Computed values

SCAN+rVV10 gives cubic AsO2 (space group Im-3m, No. 229) a volume of 11 A^3/atom. Measurements on AsO2 (Pnma) find a volume of 13.63 Å³/atom (diffraction).